Calculated properties

We ran MACE-MPA-0 (machine-learned potential) on ordered Sr1.5Ca0.5HgGe [P-4m2, No. 115] and found that its shear modulus (Hill average) is 23.40 GPa, its Young's modulus (Hill average) is 56.79 GPa, its highest zone-centre vibration of the computed cell is 146.6 cm⁻¹, its Poisson's ratio (Hill average) is 0.214, its longitudinal speed of sound in a polycrystal is 3.266 km/s and its transverse speed of sound in a polycrystal is 1.970 km/s.

When SrRuSi3 [I4mm] is calculated with PET-OMat-S (machine-learned potential), the bulk modulus is 97 GPa.

When GaAl2P2As [I-4m2] (+4.5% uniaxial strain along [110]) is calculated with M08-HX, the computed band gap is 4.0 eV.

When GeSbSe3 [R-3] is calculated with HSE06+D3(BJ), the computed band gap is 0.4 eV.

When KAuO2 (potassium aurate) [Cmcm, No. 63] (-0.75% equibiaxial strain in (001)) is calculated with optPBE-vdW, the computed smallest direct gap is 1.732 eV.

When Ni2PdCo [R3m, No. 160] (+1.2% equibiaxial strain in (0001)) is calculated with HSE, the net moment is 1.0 μB/atom.

We ran GGA-PBEsol on HgIn4SeTe2 [P2/m, No. 10] (under 1 GPa pressure) and found that its lowest optical phonon at the zone centre (negative if imaginary) is 27.77 cm⁻¹.

We ran r²SCAN on wurtzite InSb [P63mc] (-4.5% biaxial strain in the (0001) plane, other dimensions held) and found that its computed smallest direct gap is 0.333 eV. When unstrained InSb (sphalerite, F-43m) is measured, the band gap is 0.17 eV (300 K, direct).

When ZnHgCdSe3 [Pmm2, No. 25] is calculated with PET-OMat-S (machine-learned potential), the lowest optical phonon at the zone centre (negative if imaginary) is 23.68 cm⁻¹, the mean lattice thermal conductivity at 300 K is 1.514 W/(m K) and the mean lattice thermal conductivity at 300 K with a single isotope of each element is 1.523 W/(m K).

When Na2AgInSe2 [P-6m2] is calculated with DFT-LDA, the energy of formation is -0.5 eV/atom.

We ran HSE on Al2MgSe4 [I-4, No. 82] and found that its lowest optical phonon at the zone centre (negative if imaginary) is 83.27 cm⁻¹.

When TaS2 [R-3m] is calculated with DFT-LDA, the volume is 19 Å³/atom. Experimentally, TaS2 (Fmm2) has a volume of 35.06 Å³/atom (diffraction).